γ-nickel by rev-vdW-DF2 (remark: only collinear orders in a small cell were searched) → net magnetic moment per f.u. 0.62 Bohr magnetons, maximum local magnetic moment 0.62 Bohr magnetons; vs observed: ordered moment 0.6 μB (fcc, for Ni, 0 K, neutron diffraction)
nickelous bromide (R-3m, rhombohedral) by r²SCAN+rVV10//rev-vdW-DF2 (remark: open d shells are described poorly without a U; only collinear orders in a small cell were searched) → net magnetic moment per f.u. 0.00 Bohr magnetons, maximum local magnetic moment 1.53 Bohr magnetons; vs observed: ordered moment 2 μB (for Ni)
vanadium(IV) chloride (P2_1/c, monoclinic) by optB88-vdW//rev-vdW-DF2 (remark: open d shells are described poorly without a U; only collinear orders in a small cell were searched) → net magnetic moment per f.u. 1 Bohr magnetons, maximum local magnetic moment 0.95 Bohr magnetons
hcp Co (P63/mmc) by optB88-vdW//rev-vdW-DF2 (remark: only collinear orders in a small cell were searched) → net magnetic moment per f.u. 1.57 Bohr magnetons, maximum local magnetic moment 1.57 Bohr magnetons; vs observed: ordered moment 1.71 μB (powder, for Co)
BiI3-type vanadium(III) iodide by r²SCAN+rVV10//rev-vdW-DF2 (remark: open d shells are described poorly without a U; only collinear orders in a small cell were searched) → net magnetic moment per f.u. 2 Bohr magnetons, maximum local magnetic moment 2.03 Bohr magnetons
molybdenum(III) iodide (P6_3/mcm, hexagonal) by rev-vdW-DF2 (remark: has imaginary modes; open d shells are described poorly without a U; only collinear orders in a small cell were searched) → net magnetic moment per f.u. 0.00 Bohr magnetons, maximum local magnetic moment 2.00 Bohr magnetons
Zr5Al3 (I4/mcm) by rev-vdW-DF2 (remark: only collinear orders in a small cell were searched) → net magnetic moment per f.u. 0.54 Bohr magnetons, maximum local magnetic moment 0.11 Bohr magnetons
fcc palladium by rev-vdW-DF2 (remark: only collinear orders in a small cell were searched) → net magnetic moment per f.u. 0.23 Bohr magnetons, maximum local magnetic moment 0.23 Bohr magnetons
O3V (C2/m, monoclinic) by RPBE//rev-vdW-DF2 (remark: has imaginary modes; open d shells are described poorly without a U; only collinear orders in a small cell were searched) → net magnetic moment per f.u. 0.50 Bohr magnetons, maximum local magnetic moment 0.97 Bohr magnetons